Calculated properties

crystal & symmetry & observed & theory & volume [Å³ per atom] \\
\hline
U2La2Se9 & Pmma & volume 25.22 Å³/atom (100 K, diffraction) & r2SCAN+rVV10 & 24.7 \\